| Crystal | Symmetry | Case | lab value | Functional | Computed band gap [eV] |
|---|---|---|---|---|---|
| orthorhombic Nb6K4O17 | Pna2_1 | with r2SCAN cell and atomic positions | band gap 3.5 eV (layered) | r2SCANh | 4.1 |
| alpha-ZnLiPO4 | - | - | - | B3LYP | 6.4 |
| inverse spinel Fe2NiO4 | Imma | geometry optimized at the r²SCAN+U level | - | G0W0@r2SCAN+U | 2.7 |
| beta-SeCl4 | - | - | - | HSEsol | 4.1 |
| chalcostibite CuSbS2 | - | - | band gap 1.5 eV (approximate) | r2SCANh | 1.5 |
| PbCl2-type SnCl2 | - | lattice parameters and atomic positions from r2SCAN+rVV10 | band gap 3.9 eV (300 K, diffuse reflectance) | G0W0@PBE | 4.5 |
| cubic CsSnCl3 | Pm-3m | on the r2SCAN+rVV10 structure | band gap 2.83 eV (cubic perovskite, powder, 300 K, UV-visible diffuse reflectance) | B3LYP | 1.6 |
| monoclinic perovskite MnBiO3 | C2/c | - | band gap 0.9 eV (monoclinic distorted perovskite, powder, soft X-ray emission and absorption) | HSE06+D3 | 1.9 |